Within G0W0@r²SCAN, α-NiS (space group P63/mmc) (start: r²SCAN) is found to have a r2SCAN+G0W0 band gap of 1.23 eV, a minimum direct quasiparticle gap within a single spin channel (G_0W_0, r²SCAN starting point) of 1.46 eV, a CBM spin splitting (G0W0, r²SCAN starting point) of 0.00 eV and a valence band edge spin splitting (G0W0 on r2SCAN) of 0.00 eV. Measurements on it find a band gap of 0.15 eV (hexagonal NiAs-type, low-temperature phase, single crystal, optical reflectivity).
Within r²SCAN+rVV10, a (001) slab of Cd3Zn5Br16 (space group P2/m) is found to have a surface energy per unit area of 0.1 J m-2.